{"formula": "Zn6SeTe5", "sg": "P3m1", "xc": "PET-OMat-S (machine-learned potential)", "cell volume per atom [Å³/atom]": 29}
{"formula": "RbNaPtH₂", "sg": "R3m, No. 160", "xc": "DFT-LDA", "min. optical phonon freq. at Γ (imag. as negative) [1/cm]": 49.10, "⟨ε∞⟩": 4.114, "direction-averaged n(0)": 2.028, "optical birefringence (extraordinary minus ordinary)": -0.237}
{"formula": "zinc silicon nitride", "sg": "P3m1, No. 156", "case": "[112̄0] axis strained uniaxially by -0.75%", "xc": "r2SCAN meta-GGA", "calculated E_gap [eV]": 1.2}
{"formula": "Sr₂TlInCl₆", "sg": "R3, No. 146", "xc": "MACE-MPA-0 (machine-learned potential)", "incompressibility [GPa]": 18}
{"formula": "Ga4Se3S", "sg": "P63mc", "case": "+2.4% biaxial strain in the (0001) plane, other dimensions held", "xc": "SevenNet-0+D3(BJ) (machine-learned potential)", "remark": "without LO-TO splitting", "highest-frequency Γ mode without LO–TO splitting [1/cm]": 281, "lab value": "unstrained Ga4Se3S (alloy, P-6m2): highest zone-centre phonon = 324.9 cm⁻¹ (300 K, Raman scattering)"}
{"formula": "V₂Ni₅Pd", "sg": "I4/mmm, No. 139", "xc": "DFT-LDA", "remark": "doubtful: it includes the strain energy of another functional's geometry", "formation energy per atom [eV/atom]": -0.1}
{"formula": "LaLuNiCu", "sg": "Amm2, No. 38", "xc": "DFT (PBEsol)", "remark": "without LO-TO splitting", "highest-frequency Γ mode without LO–TO splitting [1/cm]": 167}
{"formula": "HfTaCN", "sg": "Pmma", "xc": "SCAN", "calculated E_gap [eV]": 0.0}
{"formula": "ZnAl₄As₄S", "sg": "R3m, No. 160", "xc": "PET-OMat-S (machine-learned potential)", "formation energy per atom [eV/atom]": -0.5}
{"formula": "Pt₉Al₂Sn", "sg": "P3̄m1, No. 164", "xc": "r2SCAN meta-GGA", "remark": "without LO-TO splitting", "highest-frequency Γ mode without LO–TO splitting [1/cm]": 235}
{"formula": "GeSi5", "sg": "I-4m2", "xc": "HSE06 hybrid DFT", "calculated E_gap [eV]": 1.1}
{"formula": "Pb₃ZnSe₃Te", "sg": "R3m, No. 160", "xc": "HSEsol", "remark": "doubtful: this method may have relaxed the cell to another structure than the given one", "calculated lowest direct band-gap energy E_dir [eV]": 0.854}
{"formula": "copper(II) molybdate-III", "case": "-4.5% biaxial strain parallel to (010)", "xc": "HSE06 hybrid DFT", "remark": "not the ground state", "cell volume per atom [Å³/atom]": 11, "lab value": "unstrained CuMoO4 (P-1): volume = 11.13 Å³/atom (diffraction)"}
{"formula": "Co3Ag2Sn", "sg": "C2/m", "xc": "DFT (PBEsol)", "average distance from the Sn site to its 12 nearest neighbors [angstrom]": 2.862}
{"formula": "Cs₂BaMgI₂Br₄", "sg": "I4/mmm, No. 139", "xc": "MACE-MPA-0+D3(BJ) (machine-learned potential)", "remark": "without LO-TO splitting", "highest-frequency Γ mode without LO–TO splitting [1/cm]": 226}
{"formula": "Al2BPAs2", "sg": "P3m1", "case": "-0.5% biaxial strain in the (0001) plane", "xc": "PBEsol on HSE06 bands + spin-orbit coupling", "300 K electron mobility averaged over x, y and z [cm²/(V s)]": 717.3, "mean μe in the strained plane at 300 K [cm²/(V s)]": 966.6, "electron mobility μ⊥ (perpendicular to the strained plane, T = 300 K) [cm²/(V s)]": 218.5, "p-type carrier mobility at 300 K (orientational average) [cm²/(V s)]": 406.6, "mean mobility of holes parallel to the strained plane at 300 K [cm²/(V s)]": 531.8, "mobility of holes along the normal to the strained plane at T = 300 K [cm²/(V s)]": 156.0}
{"formula": "VTiMo₂Te₈", "sg": "Pmm2, No. 25", "xc": "rVV10", "density of states within about 0.4 eV of the Fermi energy [states/eV per atom]": 0.671, "spin polarisation of the electronic states near the Fermi level [%]": -7.26, "largest local magnetic moment (spin contribution) [Bohr magnetons]": 0.755}
{"formula": "Ba4Mg2CuAuSn4", "sg": "Imm2", "xc": "r2SCAN meta-GGA", "cell volume per atom [Å³/atom]": 33}
{"formula": "PtAu₄", "sg": "I4/m, No. 87", "case": "+1.5% (100) biaxial strain, out-of-plane dimension fixed", "xc": "PET-OMAD-S (machine-learned potential)", "E(ε) − E(0) [meV per atom]": 8.387, "direction-averaged in-plane stress σip (positive for tension) [GPa]": 5.273}
{"formula": "InGaAl₃N₅", "sg": "R3m, No. 160", "xc": "DFT (PBEsol)", "incompressibility [GPa]": 181}
{"formula": "BeAgAuGeO4", "sg": "I-4", "xc": "r²SCAN+D3(BJ)-ATM", "formation energy per atom [eV/atom]": -1.3}
{"formula": "Hf₂RhAu", "sg": "P4/mmm, No. 123", "xc": "DFT-LDA", "calculated E_gap [eV]": 0.0}
{"formula": "Zr₄Fe₄AlGa", "sg": "C2/m, No. 12", "xc": "r2SCAN meta-GGA", "cell volume per atom [Å³/atom]": 16}
{"formula": "Ga2Al3P3As2", "sg": "Imm2", "case": "at 2 GPa", "xc": "DFT (PBEsol)", "calculated lowest direct band-gap energy E_dir [eV]": 1.406}